Computed values

Formula & Symmetry & Case & Functional & Remark & ω$_{max}$(Γ) [cm^-1] & measured \\
\hline
orthorhombic WLuO$_4$ & Cmmm & - & PBEsol & without LO-TO splitting & 789 & - \\
tetragonal Hf$_2$Nb$_2$GeSi & P4mm & - & HSE06 & without LO-TO splitting & 380 & - \\
rhombohedral TaTi$_3$C$_2$ & R$\bar{3}$m & - & PBEsol & without LO-TO splitting & 731 & - \\
orthorhombic SnGeSSe & Pmmn & at 0.5 GPa & PBEsol & without LO-TO splitting & 184 & - \\
tetragonal SnMgK$_2$Te$_4$ & I$\bar{4}$2m & - & HSE06 & without LO-TO splitting & 252 & - \\
Ba2Mg2SeS3 & Pmm2 & - & r²SCAN+D3(BJ)-ATM & without LO-TO splitting & 343 & - \\
monoclinic SnCaBa$_2$Se$_3$S & Pm & - & optB88-vdW & without LO-TO splitting & 191 & - \\
orthorhombic ordered Mg$_{0.5}$Cd$_{0.5}$O & Pmmn & - & MACE-MPA-0 (machine-learned potential) & without LO-TO splitting & 483 & - \\
cubic silver tetracyanoborate (AgBC$_4$N$_4$) & P$\bar{4}$3m & - & PBEsol & without LO-TO splitting & 2269 & - \\
LiK2BiBr6 & R3 & - & HISS & without LO-TO splitting & 194 & - \\
γ-indium monoselenide & - & - & LDA & without LO-TO splitting & 230 & highest zone-centre phonon 227 cm⁻¹ (gamma (layered), Raman) \\
tetragonal Sn$_4$CdSeTe$_4$ & I4mm & - & PET-OMAD-S (machine-learned potential) & without LO-TO splitting & 123 & - \\